Computed values

Formula  Symmetry  System  Theory  Remark  Result  measured
CuInGeSe4  I-4, tetragonal  biaxial ε∥ = -2%, (001) plane  GGA-PBEsol  doubtful  average in-plane stress (tensile positive) -0.705 GPa  -
PtNiAuZn intermetallic  F-43m, cubic  -  GGA-PBE  -  average electron speed at the Fermi level 4.685 10⁵ m/s  -
SnGeTi2O8  P3  -  DFT-LDA  -  computed electronic band gap 3.49 eV  -
LiBaH3  Pm-3m  -  vdW-DF-cx  -  volume 12.7 Å3/atom  -
Mn2Fe3Ni5 intermetallic  P2/m, monoclinic  biaxial ε∥ = -1.5%, (001) plane  GGA-PBE  -  total magnetic moment per atom 1.77 μB per atom  -
Cu3Au-type Pt3Ge  -  -  PET-OMAD-S (machine-learned potential)  -  bulk modulus K 236 GPa  -
GaAlNAs  Pmm2  -3% uniaxial strain along [001]  PBE+D3(BJ)  -  mean density of states in a window of roughly ±0.2 eV centred on EF 0.119 states/eV per atom; total energy per atom referenced to zero strain 2.672 meV/atom; tension-positive uniaxial stress -2.066 GPa  -
Sn3S2Se4  C2/m, monoclinic  C2/m ordering, 33% unlike pairs  PBE+D3(BJ)  -  E_f -0.42 eV atom⁻¹  -
lead hafnium titanium oxide (Pb3HfTi2O9)  Pm, monoclinic  -  GGA-PBE  doubtful  average electron effective mass 1.04 mₑ  -
titanium molybdenum nitride (TiMoN2)  P-6m2, hexagonal  -  TPSS  -  mean density of states in a window of roughly ±0.2 eV centred on EF 0.443 states/eV per atom; average electron speed at the Fermi level 4.220 10⁵ m/s  -
DyY intermetallic  P-6m2, hexagonal  -  SCAN  -  mean density of states in a window of roughly ±0.2 eV centred on EF 2.240 states/eV per atom; average electron speed at the Fermi level 1.482 10⁵ m/s; degree of spin polarisation around EF -34.03 %; largest on-site spin moment 5.066 μB  -
Al2NiAg intermetallic  R3m, rhombohedral  -  MACE-MPA-0 (machine-learned potential)  -  modulus of rigidity (Hill average) 34.29 GPa; VRH-averaged elastic modulus E 92.61 GPa; C11 137.8 GPa; C12 84.39 GPa; C13 72.60 GPa; C33 201.3 GPa  -
strontium zirconium zinc antimonide (SrZrZn4Sb4)  P2/m, monoclinic  biaxial ε∥ = +3%, (001) plane  GGA-PBEsol  -  mean density of states in a window of roughly ±0.2 eV centred on EF 0.516 states/eV per atom  -
lanthanum aluminum oxide (LaAlO3)  I4/mcm, tetragonal  -  optB88-vdW  -  relative total energy (Pm-3m phase taken as zero) -2.07 meV/atom  -
SnP2S6  -  2D sheet, under an in-plane biaxial strain of +1%  GGA-PBE  -  E_vac − E_CBM 5.05 eV  -
MgCdSeTe  Pmm2, orthorhombic  -  PBE0  -  computed electronic band gap 2.66 eV  -
magnesium chromium oxide (MgCr3O7)  R-3, rhombohedral  -  PBE+U  -  total magnetic moment per atom 0.55 μB per atom  -
strontium calcium copper selenide (SrCaCu2Se4)  P4/mmm, tetragonal  biaxial ε∥ = -2.25%, (100) plane  revTPSS  -  computed electronic band gap 0.00 eV  -
cadmium zirconium tin oxide (Cd2ZrSnO6)  P4/mmm, tetragonal  -  GGA-PBEsol  -  E_f -1.69 eV atom⁻¹  -
KMnSe2O8  P-1, triclinic  -  r²SCAN  -  total magnetic moment per atom 0.33 μB per atom  -
Cu4Mn4PAs3  Amm2, orthorhombic  biaxial ε∥ = -2%, (001) plane  GGA-PBEsol  not the ground state; doubtful  total magnetic moment per atom 0.78 μB per atom  -
rutile TiO2  P42/mnm, tetragonal  -  GGA-PBE  -  volume 10.7 Å3/atom  volume = 10.39 Å³/atom (diffraction)
CsBiRe2O8  P-3m1  +3% biaxial strain in the (0001) plane  DFT-LDA  -  mean density of states in a window of roughly ±0.4 eV centred on EF 0.488 states/eV per atom  -
magnesium zinc oxide (MgZnO2)  P-4m2, tetragonal  -  SevenNet-0+D3(BJ) (machine-learned potential)  -  volume 12.1 Å3/atom  -